We ran r2SCAN on ordered MgS0.5Se0.25Te0.25 (P-4m2) and found that its mean atomic volume is 25.9 Å³/atom.
We ran rVV10 on C6H16Al2Cl4N2 (P-1) (at 0.5 GPa) and found that its mean atomic volume is 10.7 Å³/atom.
When InSH (Pm) is calculated with r²SCAN+D3(BJ), the mean atomic volume is 22.2 Å³/atom.
We ran PBEsol on Co4Pt5Ni (P4/mmm) (1.5 GPa) and found that its mean atomic volume is 12.8 Å³/atom.
When C24H15F6O8PS8 (P-1) is calculated with rVV10, the mean atomic volume is 11.2 Å³/atom.
We ran r2SCAN on Li2CaAg2P2 (R-3m) (-2.4% biaxial strain in the (10-10) plane) and found that its mean atomic volume is 16.9 Å³/atom.
When AgBC4N4 (P-43m) (1.5 GPa) is calculated with r2SCAN, the mean atomic volume is 18.2 Å³/atom.
When ZnIn2GeO6 (P4/mmm) is calculated with MACE-MPA-0 (machine-learned potential), the mean atomic volume is 11.4 Å³/atom.
When Pt2NiGe (Fmmm) is calculated with PET-OMat-S (machine-learned potential), the mean atomic volume is 14.2 Å³/atom.
When SnZrV2Se8 (P2/m) (1 GPa) is calculated with r²SCAN+D3(BJ), the mean atomic volume is 22.6 Å³/atom.
We ran r2SCAN on Mn4Co3Fe (P4/mmm) (remark: doubtful) and found that its mean atomic volume is 11.6 Å³/atom.
We ran HSE06+D3 on C4H20Cl6Ir2O6 (P-1) (2 GPa) and found that its mean atomic volume is 10.1 Å³/atom.
When Sc2Pd4ZnIn (R-3m) is calculated with PET-OMAD-S (machine-learned potential), the mean atomic volume is 16.2 Å³/atom.
When LiCaBi (P63/mmc) is calculated with PET-OMat-S (machine-learned potential), the mean atomic volume is 26.5 Å³/atom.
When Co2Ni3Al3 (Amm2) (5 GPa) is calculated with BEEF-vdW, the mean atomic volume is 11.4 Å³/atom.
We ran PBEsol on CsRb2ReO4 (I-4) and found that its mean atomic volume is 21.7 Å³/atom.
When Mg4PtPd2Ag (R-3m) is calculated with PET-OMat-S (machine-learned potential), the mean atomic volume is 16.7 Å³/atom.
When TaMo7 (P4/mmm) (under uniaxial strain of -0.8% in the [110] direction) is calculated with SevenNet-0 (machine-learned potential), the mean atomic volume is 16.2 Å³/atom.
When ordered LiSn1.5Si0.5Te3 (C2/m) is calculated with r2SCAN, the mean atomic volume is 27.7 Å³/atom.
When ordered Ga0.2Al0.8As0.4Sb0.6 (I-4m2) ((001) plane strained biaxially by -1%) is calculated with PET-OMat-S+D3(BJ) (machine-learned potential), the mean atomic volume is 26.3 Å³/atom.
When WNb2S6 (P-6m2) is calculated with LDA, the mean atomic volume is 18.0 Å³/atom.
In experiments on YCo2 (Fd-3m), the volume is 15.65 Å³/atom (diffraction). We ran PET-OMat-S (machine-learned potential) on cubic Laves phase YCo2 (Fd-3m) and found that its mean atomic volume is 15.2 Å³/atom.
When Rh2GeAs (Pmc21) is calculated with MACE-MPA-0 (machine-learned potential), the mean atomic volume is 15.8 Å³/atom.
When PdGe (Pnma) is measured, the volume is 15.75 Å³/atom (diffraction). When PdGe (P63/mmc) is calculated with PBEsol, the mean atomic volume is 16.6 Å³/atom.
We ran PET-OMAD-S (machine-learned potential) on Pb3CdS4 (R-3m) and found that its mean atomic volume is 24.1 Å³/atom.
When C4H6Cl10Ge4 (P-1) is calculated with rVV10, the mean atomic volume is 19.0 Å³/atom.
When Sr5CaCd4 (P4/mmm) is calculated with PBEsol, the mean atomic volume is 34.4 Å³/atom.
We ran r2SCAN on Sc3Ni2Cu (P-3m1) and found that its mean atomic volume is 16.0 Å³/atom.
When Y6As2Sb3Bi (C2/m) ((001) plane strained biaxially by -1%) is calculated with r2SCAN, the mean atomic volume is 28.0 Å³/atom.
When ordered Mg0.25Zn0.5Hg0.25S0.25Te0.75 (Pm) is calculated with r2SCAN, the mean atomic volume is 29.0 Å³/atom.
We ran rev-vdW-DF2 on HfMo2SnS8 (P2/m) (at 4 GPa) and found that its mean atomic volume is 18.5 Å³/atom.
In the lab, SiC (27-layer polytype, R3m) shows a volume of 10.34 Å³/atom (diffraction). When SiC (P3m1) is calculated with revTPSS, the mean atomic volume is 10.3 Å³/atom.